Computed values

ScBiSe₃ (P2₁/m) by DFT (r2SCAN) → computed direct gap Eg,dir 1.423 eV
Al₆P₅As (P4̄m2), +0.8% axial strain in the [001] direction by hybrid DFT (HSE06) → computed direct gap Eg,dir 2.233 eV
In2SSeTe (P21/m), on the lattice of Sb2SSeTe by HSE06+D3(BJ) → computed direct gap Eg,dir 0.994 eV
In₂C₃N₆ (C2/m), -3% axial strain in the [100] direction by GW (G0W0 from r2SCAN) → computed direct gap Eg,dir 3.479 eV
BiTeF (P6₃mc) by hybrid DFT (HSE06) → computed direct gap Eg,dir 1.980 eV
chalcopyrite MgSiAs2 (I-42d) by B1WC → computed direct gap Eg,dir 1.896 eV; vs experiment: band gap 1.83 eV
AgGa₃As₂Se₂ (P4̄m2), biaxially strained by +1.2% in the (110) plane by CAM-B3LYP → computed direct gap Eg,dir 3.150 eV, E_strain 2.067 meV atom⁻¹, mean biaxial stress (tension positive) 1.131 GPa
Y2Zn2AsSbO2 (P4mm), on the lattice of La2Zn2AsSbO2 by hybrid DFT (HSE06) → computed direct gap Eg,dir 1.058 eV
MgCd₂ZnSe₄ (R3m) by WC → computed direct gap Eg,dir 0.900 eV
CsAgI₂ (P4/nmm) by optB86b-vdW → computed direct gap Eg,dir 1.949 eV
delafossite YCuO₂ (R3̄m), biaxially strained by -1% in the (112̄0) plane by DD-RSH-CAM+SOC → computed direct gap Eg,dir 5.016 eV
Al₈NP₇ (P4̄m2), at 6 gigapascals by hybrid DFT (HSE06) → computed direct gap Eg,dir 1.617 eV